Simulation summary

crystal, space group, theory, remark, theoretical band gap [eV], experiment
rhombohedral ZnGeF6 (zinc hexafluorogermanate), R-3, HSE06 hybrid DFT, -, 7.22, -
orthorhombic NaFePO4 (sodium iron phosphate), Pnma, r2SCAN+U, -, 3.38, -
monoclinic ordered AuBr0.2Cl0.8, C2/m, HSE06 hybrid DFT, -, 2.72, -
rhombohedral Ra2SbI, R-3m, HSE06 hybrid DFT, -, 1.68, -
tetragonal Li2S2 (lithium disulfide), I4/mcm, r2SCANh, -, 2.54, -
cubic LiCdSb, F-43m, HSE06 hybrid DFT, -, 1.05, -
K4Ra2SnAs4, Cc, HSE06 hybrid DFT, -, 1.10, -
tetragonal Na4TiS4, I-42m, HSE06 hybrid DFT, -, 3.47, -
rhombohedral TlSiI3, R3c, HSE06 hybrid DFT, -, 1.40, -
Si4O7(OH)2, P21, r2SCAN+rVV10, -, 6.27, -
monoclinic TlLaHf2S6, P2_1/m, HSE06 hybrid DFT, -, 1.32, -
half-Heusler LiMgP, -, r2SCAN meta-GGA, -, 1.90, "optical gap = 2.43 eV (taken as a direct gap, at an unstated temperature)"
PbCl2-type BaBrCl, Pnma, HSE06 hybrid DFT, -, 5.65, -
Ba2LaNbO6, P21/c, HSE06 hybrid DFT, -, 4.63, -
pyrite-type magnesium ditelluride, -, r2SCAN meta-GGA, -, 1.40, -
trigonal NaBe4P3, P-3m1, HSE06 hybrid DFT, -, 1.15, -
SmSCl, Pmmn, HSE06 hybrid DFT, 4f levels left out, 3.59, -
cubic double perovskite Sr2CoIrO6, -, r2SCAN meta-GGA, -, 0.00, -
Cd3BeS4, Cmcm, HSE06 hybrid DFT, -, 2.84, -
tetragonal HgO (mercuric oxide), I4/m, HSE06 hybrid DFT, -, 2.03, HgO (Pnma): band gap = 2.2 eV
HfRe6B3, P63mc, r2SCAN meta-GGA, -, 0.00, -
rhombohedral Ac2BiSb, R-3m, HSE06 hybrid DFT, -, 0.00, -
MnCoB8, P21212, r2SCAN meta-GGA, -, 0.00, -
chalcopyrite BeSiAs2, -, r2SCANh, -, 1.76, -
trigonal Bi2HgTe3, P-3m1, HSE06 hybrid DFT, -, 0.00, -
triclinic Lu2Hf2O7 (lutetium hafnate), P1, r2SCAN meta-GGA, -, 4.71, -
tetragonal Ti4BeSi3, I4/mcm, r2SCAN meta-GGA, -, 0.00, -
orthorhombic CoScTe, Pnma, r2SCAN meta-GGA, -, 0.00, -
rhombohedral BaThAt6, R-3, r2SCAN meta-GGA, -, 3.12, -
cubic CsAgCl3, Pm-3m, r2SCAN+rVV10, -, 0.00, -
NaGaH3, C2/m, HSE06 hybrid DFT, -, 3.84, -
rhombohedral TlMgF3 (thallium magnesium fluoride), R-3, r2SCANh, -, 4.60, -